Simulation summary

Within PET-OMAD-S (machine-learned potential), monoclinic ordered Ga<sub>0.875</sub>Al<sub>0.125</sub>As in No. 8 (-2% (100) biaxial strain) is found to have an atomic volume of 22.1 Å³/atom.

Within SevenNet-l3i5 (machine-learned potential), tetragonal ZrMoSe<sub>8</sub> in No. 89 is found to have an atomic volume of 23.9 Å³/atom.

Zn3WN4 in Pmc21 was studied in MACE-MPA-0 (machine-learned potential), where its atomic volume equals 12.9 Å³/atom.

rhombohedral TaNb<sub>2</sub>WP<sub>4</sub> in No. 160 was studied in PBE, where its atomic volume equals 16.5 Å³/atom.

Within PBE+D3(BJ), Li2PbNAs in P4/mmm is found to have an atomic volume of 15.7 Å³/atom.

Within PBE, A-type lanthana (uniaxially strained by +3% along [11-20]) is found to have an atomic volume of 16.9 Å³/atom. Experiment gives unstrained La2O3 (Ia-3) a volume of 18.62 Å³/atom (diffraction).

Within LDA, K2SeO in P63mc (+1.6% uniaxial strain along [0001]) is found to have an atomic volume of 23.0 Å³/atom.

Within r²SCAN, hcp copper is found to have an atomic volume of 11.5 Å³/atom. Experiment gives Cu (Fm-3m) a volume of 11.81 Å³/atom (diffraction).